First-principles data

With PET-MAD-S 1.6 (machine-learned potential), we obtain for trigonal ordered Ga0.5Al0.5N (No. 156) (+3% biaxial strain in (0001), no Poisson relaxation) (remark: without LO-TO splitting) a highest optical phonon frequency at Γ of 681 cm-1.
With LDA, we obtain for tetragonal ordered Ta0.5Nb0.5Co3 (No. 123) ((001) in-plane biaxial strain of -0.8%) a calculated bandgap of 0.00 eV.
With MACE-MPA-0 (machine-learned potential), we obtain for hexagonal CaBe3O4 (No. 190) a formation energy per atom of -2.88 eV/atom.
Calculations on rhombohedral NiFe (No. 166) with GGA-PBEsol yield an electronic density of states near the Fermi level (within about 0.2 eV) of 0.897 states/eV per atom, a mean Fermi velocity ⟨v_F⟩ of 3.524 10⁵ m/s, a spin polarization around the Fermi energy of -49.02 %, a maximum atom-resolved spin moment of 2.441 Bohr magnetons and a total energy with respect to the CsCl structure type of -94.95 meV per atom. In the lab, Fe0.5Ni0.5 (alloy, Fm-3m) shows an ordered moment of 2.54 μB (single crystal, for Fe, 300 K, disordered, neutron scattering).
Calculations on WC-type niobium nitride (at a pressure of 6 GPa) with GGA-PBEsol yield a V/N of 10.4 Å³ per atom. In experiments on NbN (P-6m2) at ambient pressure, the volume is 10.44 Å³/atom (diffraction).
Calculations on hexagonal TaSeS (No. 187) with rev-vdW-DF2 (remark: doubtful) yield an electronic density of states near the Fermi level (within about 0.4 eV) of 0.631 states/eV per atom.
With r²SCAN, we obtain for Al4PAs3 (Pmm2) (+2.25% biaxial strain in the (001) plane, other dimensions held) a nearest-neighbor distance averaged over all atoms of 2.452 Å, a shortest Al–neighbor distance in the first coordination shell of 2.415 Å and a maximum first-shell Al–neighbour separation r_max of 2.502 Å.
Calculations on cubic SrNbO3 with LDA (remark: without LO-TO splitting) yield a highest optical phonon frequency at Γ of 662 cm-1.
With PET-OMat-S (machine-learned potential), we obtain for tetragonal RbNiFeAs2 (No. 119) a formation energy per atom of -0.35 eV/atom.
With GGA-PBE, we obtain for orthorhombic MoAg (No. 65) ((100) in-plane biaxial strain of +1%) (remark: without LO-TO splitting) a highest optical phonon frequency at Γ of 194 cm-1.
With GGA-PBE, we obtain for cubic copper(I) telluride a D_calc of 7.186 g/cc, a nearest-neighbor distance averaged over all atoms of 2.674 Å, an a of 6.175 Å and an average of the 8 shortest interatomic distances from the Te site of 2.674 Å. Experimentally, it has a = 6.12 Å (cubic high-temperature, high-temperature phase, above 568 C). Experimentally, Cu2Te (hexagonal, P6/mmm) has a density of 7.27 g/cm³.
With r²SCAN+rVV10+SOC, we obtain for rhombohedral BiTaC2 (No. 160) a calculated minimum vertical band gap of 1.199 eV.
Calculations on rhombohedral PtO8ICl (No. 146) with HSE06 yield a calculated bandgap of 1.10 eV.
Calculations on CuInSSe (Pmm2) with r²SCAN yield a V/N of 22.8 Å³ per atom.
Calculations on monoclinic ordered HfW0.5Mo0.5N2 (No. 12) (at a pressure of 4.5 GPa) with AM05 yield an electronic density of states near the Fermi level (within about 0.2 eV) of 0.242 states/eV per atom.
With GGA-PBEsol, we obtain for rhombohedral zinc oxide (No. 166) (with the lattice vectors of NiO) a VRH shear modulus G of 96.52 GPa, an E_VRH of 261.6 GPa, a C11 of 423.6 GPa, a C12 of 233.1 GPa, a C13 of 246.6 GPa and a C33 of 407.7 GPa. As measured, unstrained ZnO (P63mc) has a Young's modulus of 124 GPa (298 K). As measured, unstrained ZnO (hexagonal, P63mc) has a shear modulus of 45 GPa (293 K, polycrystal average from single-crystal data).
With BLYP+D3(BJ), we obtain for cubic aluminum phosphide (uniaxial strain ∥ [001]: -0.75%) a strain energy of 0.311 meV per atom and a uniaxial normal stress (compression negative) of -0.655 GPa.
With r²SCAN+D3(BJ), we obtain for WNbSe2Te2 (P3m1) an electronic density of states near the Fermi level (within about 0.2 eV) of 0.529 states/eV per atom.
With GGA-PBEsol, we obtain for cubic ordered Ca3Sn0.5Si0.5N (No. 225) a frequency of the lowest Γ-point optical mode (negative values denote imaginary frequencies) of 65.52 cm-1.
With GGA-PBE, we obtain for rhombohedral ordered ZnZr0.5Ti0.5O3 (No. 146) a calculated bandgap of 3.26 eV.
With r²SCAN, we obtain for tetragonal TaVSe5 (No. 107) an electronic density of states near the Fermi level (within about 0.2 eV) of 0.635 states/eV per atom.
With GGA-PBEsol, we obtain for cubic LiRh2As (No. 225) (at a pressure of 6 GPa) a V/N of 12.2 Å³ per atom.
Calculations on rhombohedral PbGeMo2Te6 (No. 146) ((0001) in-plane biaxial strain of +3%) with rev-vdW-DF2 yield a net spin moment of 0.41 Bohr magnetons per atom.
Calculations on cubic Cs4SnS4 (No. 215) ((001) in-plane biaxial strain of +2.4%) with PET-OMat-S (machine-learned potential) yield a V/N of 41.5 Å³ per atom.
Calculations on orthorhombic ordered In0.5Al0.5Bi (No. 47) with GGA-PBE yield an electronic density of states near the Fermi level (within about 0.2 eV) of 0.445 states/eV per atom and a mean Fermi velocity ⟨v_F⟩ of 9.698 10⁵ m/s.
With LDA, we obtain for tetragonal NaCuO (No. 139) ((001) in-plane biaxial strain of +1%) a conduction-band effective mass of 0.59 m_0.
Calculations on rhombohedral VAlO3 (No. 148) with PBE+U yield a net spin moment of 0.40 Bohr magnetons per atom.
Calculations on tetragonal BiCoS3 (No. 99) (uniaxial strain ∥ [001]: +1%) with GGA-PBEsol (remark: doubtful) yield a unit cell dimension c of 5.937 Å.
With GGA-PBEsol, we obtain for cubic InB3As4 (No. 215) (remark: doubtful) a Vickers hardness H_V from an empirical formula of 8.694 GPa, a polycrystalline longitudinal sound velocity of 5.747 km s⁻¹, a transverse sound velocity v_t of the polycrystalline aggregate of 3.244 km s⁻¹ and a θ_D from the mean sound velocity of 418.1 K.
With r²SCAN, we obtain for tetragonal Ba2PbWO6 (No. 87) a conduction-band effective mass of 0.73 m_0.
Calculations on half-Heusler ScPdSb (No. 216) with GGA-PBE (remark: doubtful: the gap is so narrow that the bands may be inverted) yield a harmonic mean of the directional hole effective masses of 0.294 m_0.
With GGA-PBE, we obtain for rocksalt yttrium monosulfide (at a pressure of 0.5 GPa) a V/N of 21.0 Å³ per atom. Experimentally, YS (Fm-3m) at ambient pressure has a volume of 20.65 Å³/atom (diffraction).